Calculated properties

We ran DFT-LDA on the (001) surface of FeSeS [P213] (11.0 Å film) (remark: doubtful: the result may owe much to the strain of another method's geometry) and found that its calculated minimum direct energy gap is 0.438 eV.
We ran HSE on a BiTaO₄(010) slab [Cm] (3.9 Å thick) and found that its calculated minimum direct energy gap is 4.657 eV. When bulk BiTaO4 (P-1) is measured, the band gap is 3.06 eV (powder, UV-vis diffuse reflectance).